P2 Sn2 Te5 (P-3m1)
functional: r2SCAN+rVV10
ρ: 6.120 g/cm3
mean nearest-neighbour (NN) spacing: 2.917 Å
lattice parameter a: 4.146 Å
lattice parameter c: 17.08 Å
average Sn-site bond length (6 nearest neighbors): 3.098 Å

intermetallic Ba4Cd (I4/m)
functional: r2SCAN
ρ: 4.085 g/cm3
mean nearest-neighbour (NN) spacing: 3.621 Å
lattice parameter a: 11.14 Å
lattice parameter c: 4.333 Å
average Cd-site bond length (8 nearest neighbors): 3.621 Å

intermetallic Nb3CrRu4 (Im-3m)
functional: PBEsol
ρ: 10.22 g/cm3
mean nearest-neighbour (NN) spacing: 2.686 Å
lattice parameter a: 6.204 Å
average Nb-site bond length (8 nearest neighbors): 2.686 Å

Pt4Se7S (P3m1)
functional: r2SCAN+D3(BJ)
ρ: 9.089 g/cm3
mean nearest-neighbour (NN) spacing: 2.474 Å
lattice parameter a: 7.407 Å
lattice parameter c: 5.249 Å
average bond length from S to its 3 closest atoms: 2.412 Å
average bond length from Se to its 3 closest atoms: 2.509 Å

calcium scandium antimonide CaScSb (I4/mmm)
functional: r2SCAN
ρ: 4.131 g/cm3
mean nearest-neighbour (NN) spacing: 3.128 Å
lattice parameter a: 4.535 Å
lattice parameter c: 16.17 Å
average Sc-site bond length (12 nearest neighbors): 3.286 Å

trigermanium tetranitride (P31c)
functional: r2SCAN
ρ: 5.242 g/cm3
mean nearest-neighbour (NN) spacing: 1.832 Å
lattice parameter a: 8.215 Å
lattice parameter c: 5.940 Å
average bond length from Ge to its 4 closest atoms: 1.839 Å
measured: density = 5.25 g/cm³ (α), a = 8.202, c = 5.941 Å (powder)

Cs2 Rb6 Se3 Te1 (Fmm2)
functional: HSE06
ρ: 3.326 g/cm3
mean nearest-neighbour (NN) spacing: 3.556 Å
lattice parameter a: 11.73 Å
b lattice parameter: 11.74 Å
lattice parameter c: 16.58 Å
average bond length from Te to its 8 closest atoms: 3.683 Å

zinc aluminum oxide Zn2Al2O5 (Ima2)
functional: r2SCAN
ρ: 4.987 g/cm3
mean nearest-neighbour (NN) spacing: 1.838 Å
lattice parameter a: 13.24 Å
b lattice parameter: 5.046 Å
lattice parameter c: 5.277 Å
average Zn-site bond length (7 nearest neighbors): 2.313 Å